Computed values

Calculations on rhombohedral PbZn$_3$Se$_2$Te$_2$ (No. 160) with PBE (remark: doubtful: the gap is so narrow that the bands may be crossed or inverted) yield a computed bandgap of 0.09 eV.

Measurements on SbNbO4 (Pna21) at ambient pressure find a band gap of 3.1 eV (powder). Calculations on SbNbO4 (Cmmm) (at 12 GPa) with LDA yield a computed bandgap of 0.00 eV.

Calculations on tetragonal Cd$_4$HgSe$_5$ (No. 82) with PBEsol yield a computed bandgap of 0.17 eV.

Calculations on monoclinic PtPdNi$_2$Ge$_4$ (No. 6) (-2% uniaxial strain along [001]) with PBE yield a computed bandgap of 0.00 eV.

With HSE06@PBE, we obtain for orthorhombic Ba$_4$MgZnAs$_4$ (No. 23) (-2.25% biaxial strain in the (001) plane) (remark: doubtful: the step to a band edge, which was taken from another method's bands, may not hold here) a computed bandgap of 1.28 eV.

With r2SCAN, we obtain for monoclinic Pb$_2$SnSeTe$_2$ (No. 8) a computed bandgap of 0.65 eV.

Calculations on orthorhombic Cs$_2$AuInCl$_6$ (No. 31) (at 2 GPa) with LAK yield a computed bandgap of 1.47 eV.

In the lab, SiO2 (P3121) shows a band gap of 9.0 eV (quartz, approximate). With LDA, we obtain for trigonal silicon(IV) oxide (No. 152) a computed bandgap of 5.77 eV.

Calculations on orthorhombic HfNb$_2$TiSi$_4$ (No. 47) (at 10 GPa) with PBEsol yield a computed bandgap of 0.00 eV.

In experiments on Cs3Sb (Fm-3m), the band gap is 1.6 eV (DO3). Calculations on cubic tricesium antimonide (No. 225) with PBE yield a computed bandgap of 0.95 eV.

Calculations on Al4MgZnO8 (F-43m) (-2% biaxial strain in the (111) plane) with HSE06@PBE yield a computed bandgap of 6.31 eV.

Calculations on tetragonal SnGe$_2$Te$_3$ (No. 123) (at 6 GPa) with revPBE yield a computed bandgap of 0.00 eV.

Experimentally, LaScO3 (Pnma) at ambient pressure has a band gap of 6.0 eV (onset of optical conductivity). Calculations on trigonal lanthanum scandium oxide (No. 156) (at 16 GPa) with HSE06 yield a computed bandgap of 5.24 eV.

Calculations on trigonal TiSn$_2$S$_4$Se$_2$ (No. 156) (+2.25% shear strain between [1-100] and [0001]) with LDA (remark: doubtful: the gap is so narrow that the bands may be crossed or inverted) yield a computed bandgap of 0.05 eV.

With PBE0@PBE, we obtain for In2SeS (P-6m2) (-0.75% biaxial strain in the (0001) plane) a computed bandgap of 2.00 eV.

When GeS0.25Se0.75 (alloy, Pnma) is measured, the band gap is 1.27 eV (nanostructure, diffuse reflectance). With HSE06@PBE, we obtain for Ge4SSe3 (Pm) (+0.5% biaxial strain in the (001) plane) a computed bandgap of 1.43 eV.